1. CsZnTlF$_4$ [I4mm], uniaxial [001] strain of +3%, laterally clamped: HSE06 hybrid DFT theoretical minimum vertical band gap 5.685 eV
2. Zr$_2$Ni$_2$Sn [Cmmm], (010)-plane biaxial strain: +0.75%: DFT (PBEsol) (remark: without LO-TO splitting) maximum zone-center phonon frequency (no LO-TO splitting) 254 cm^-1
3. Br₈HfTh [No. 119]: HSE06 hybrid DFT theoretical energy gap 3.57 eV
4. rock-salt InN [Fm-3m], -2.4% biaxial strain in the (110) plane: optB88-vdW (remark: without LO-TO splitting) maximum zone-center phonon frequency (no LO-TO splitting) 325 cm^-1; vs experiment: InN (F-43m): highest zone-centre phonon = 457 cm⁻¹ (film, Raman scattering)
5. TiAu$_2$ [I4/mmm]: TM theoretical energy gap 0.00 eV
6. gallium nitride (GaN) [R3m], (0001)-plane biaxial strain: +0.8%: Tersoff (force field) E$_{strain}$ 1.899 meV atom⁻¹, mean in-plane stress σ$_∥$ (positive = tensile) 3.314 GPa
7. PbZn$_4$SSe$_4$ [R3m], at the lattice parameters of CdZn$_4$SSe$_4$: r2SCAN meta-GGA (remark: without LO-TO splitting) maximum zone-center phonon frequency (no LO-TO splitting) 326 cm^-1
8. Ir$_2$NiCuAl$_4$ [Cmmm]: DFT (PBEsol) electronic density of states near the Fermi level (within about 0.2 eV) 0.295 states/eV per atom, G$_{VRH}$ 91.61 GPa, Young's modulus (Voigt–Reuss–Hill average) 237.5 GPa, ν$_H$ 0.296, longitudinal sound speed in the polycrystalline material 5.643 km s⁻¹, transverse elastic wave velocity in the polycrystal 3.037 km s⁻¹
9. ZnSe [P3m1], on the lattice of ZnS: rev-vdW-DF2 theoretical minimum vertical band gap 1.802 eV; vs experiment: unstrained ZnSe (cubic, F-43m): band gap = 2.67 eV (300 K)
10. Cu$_3$Sn [P6$_3$/mmc], [1-100], [11-20] shear strain component = +0.75%: AM05 (remark: doubtful) electronic density of states near the Fermi level (within about 0.2 eV) 0.287 states/eV per atom
11. TaInO2 [R-3m]: DFT-LDA formation enthalpy -2.00 eV atom⁻¹
12. Ba$_2$GaNbO$_6$ [Fm-3m], (111)-plane biaxial strain: -1.5%: r2SCAN meta-GGA E$_{strain}$ 6.976 meV atom⁻¹, mean in-plane stress σ$_∥$ (positive = tensile) -5.818 GPa